Simulation summary

monoclinic Al$_5$In$_2$(100) in #12, 13.4 Å film
functional: DFT-PBEsol
remark: doubtful
density of states within about 0.2 eV of the Fermi level: 0.424 states/eV per atom

hcp cobalt metal in #194
functional: DFT-PBEsol
volume: 10 Å³/atom
measured: volume 11.07 Å³/atom (diffraction)